Ca$_2$TiO$_4$ (Pbca) / r²SCAN / clamped-ion permittivity ε$_∞$ computed with the r2SCAN functional 4.56
CsBiSe2 (C2/c) / GGA-PBE / volume 44.3 A^3/atom
MgAl2S4 (C2/m) / r2SCAN+rVV10 / volume 18.0 A^3/atom; vs lab value: MgAl2S4 (Pnma): volume 19.10 Å³/atom (diffraction)
CsKLiGaF$_6$ (F-43m) / r²SCAN / volume 14.2 A^3/atom
MgZrTa2O8 (C2/c) / r²SCAN / volume 11.5 A^3/atom
C49 zirconium disilicide / phonons alone in r2SCAN, at 300 K / electron mean free path λ (300 K) 15.0 nm
Cs$_2$BiReO$_6$ (R3) / HSE06, on the structure from r2SCAN, of the electrons alone / n (HSE06) 1.790 / Δn (HSE06) 0.086
BaSn3S4 (R3m) / r2SCAN+rVV10 / calculated lowest direct bandgap 0.32 eV
Rb$_3$ReN$_3$ (C2/m) / HSE / calculated lowest direct bandgap 2.52 eV
K$_2$Sr$_2$OI$_4$ (Ibam), temperature: 300 / r2SCAN+rVV10 / largest principal value of the r2SCAN BTE lattice thermal conductivity tensor at room temperature 1.14 W/(m K) / r2SCAN-BTE orientationally averaged lattice thermal conductivity at room temperature in the isotopically pure limit 0.67 W/(m K) / r2SCAN BTE 4ph share of heat-carrying phonon scattering at room temperature 17 % / phonon MFP at 50% of cumulative κ$_L$ at room temperature from the Boltzmann transport equation with r2SCAN 5.6 nm
ScTiAl$_2$ (I4/mmm) / r²SCAN / volume 17.8 A^3/atom
Ca2PbCl6 (Pnnm) / GGA-PBEsol / net spin moment 0.00 μB/atom